1. CrB-type YGe (Cmcm): r²SCAN bulk modulus 85 GPa
2. FeMn2B2 (No. 127), (111) surface: r²SCAN surface energy 2.90 J/m2
3. Au9Pd2Sr3 (No. 71): r²SCAN density 12.29 g/cm³, energy above competing phases 32 meV/atom, cohesive energy 3.75 eV/atom, states at Fermi level 0.32 per eV per atom
4. ZnCa3Te4 (No. 215): r²SCAN+rVV10 static dielectric constant 7.3
5. Mn6MgGe6 (No. 65): r²SCAN (remark: the magnetic order is undecided) net magnetic moment 0.00 μB/atom; vs measured: Mn6MgGe6 (P6/mmm): saturation moment per atom = 0.9385 μB (polycrystal, in a saturating field, 5 K, magnetisation at 9 T)
6. CsMgScSe3 (Cmcm): r²SCAN calculated band gap 2.12 eV
7. In5CuS8 (No. 216): r²SCAN electronic permittivity by r2SCAN 7.43
8. olivine-type Al2BeO4: r²SCAN volume 8.1 Å³/atom; vs measured: volume = 8.16 Å³/atom (diffraction)
9. SnHfSi4O12 (No. 15): r²SCAN volume 12.8 Å³/atom
10. L21 AlTaNi2: r²SCAN formation energy -0.47 eV/atom
11. Ca2HgZnS4 (I-4): r²SCAN net magnetic moment 0.00 μB/atom
12. Zn2Hf4O (No. 12): r²SCAN ratio of the second-greatest to the greatest of the three principal plasma energies 0.58, share of sunlight that a flat surface absorbs 47 %, transmittance of daylight through a film 200 nm thick 0.00 %, plasmonic quality −ε1/ε2 at 555 nm 0.00, reflectance at 555 nm 46 %, contrast of the reflectance between polarisations at 555 nm 4 points
13. HfTeSe (No. 156): G0W0 from r²SCAN narrowing of the bands at the Fermi level by G0W0 from r2SCAN -20 %, occupied bandwidth by G0W0 from r2SCAN 5.94 eV, quasiparticle weight Z at the Fermi level by G0W0 from r2SCAN 0.74
14. Nb2BaO6 (No. 20): r²SCAN, Reuss's bound at 300 K Reuss bulk modulus at 300 K by r2SCAN 89.0 GPa
15. Y2AuTe (Cmcm): r²SCAN bulk modulus 72 GPa
16. ZrTe (P-6m2): r²SCAN+rVV10, from the Fermi surface mean plasma frequency 1.00 eV
17. Zr4N3 (No. 12): linear response in r²SCAN electron-phonon coupling λ 0.46
18. B2 AlY: r²SCAN, quasi-harmonic to first order mean linear thermal expansion at 300 K by r2SCAN 12.66 10⁻⁶/K, mean linear thermal expansion from 300 to 1000 K by r2SCAN 13.6 10⁻⁶/K, mean Grüneisen parameter at 300 K by r2SCAN 1.46, thermal pressure coefficient at 300 K by r2SCAN 2.44 MPa/K
19. Al3SmBr12 (No. 152): r²SCAN+rVV10 (remark: 4f moments left out) net magnetic moment 0.00 μB/atom
20. Sb4Te2Se (No. 166), (0001) surface: r²SCAN+rVV10 surface energy 0.16 J/m2
21. TaNbC2 (R-3m): PBEsol phonon-limited resistivity at 300 K 17.3 μΩ cm
22. Cu3NdS3 (No. 162): HSE06 volume 18.6 Å³/atom
23. Pb3Sr7N2 (No. 65): Boltzmann equation in the hybrid HSE06 share of the lattice thermal conductivity that is tunnelling between modes at 300 K by the Boltzmann equation in HSE06 10.38 %, mean width of the phonons, as a share of their frequency, at 300 K by the Boltzmann equation in HSE06 3.10 %
24. Zr3S (No. 63): r²SCAN mean ε2 of the transitions between bands from 800 to 2500 nm 40.9, mean absorption of a small sphere in water from 700 to 1350 nm 4.2 μm² per μm³, mean absorption of a small sphere in water from 400 to 700 nm 13.6 μm² per μm³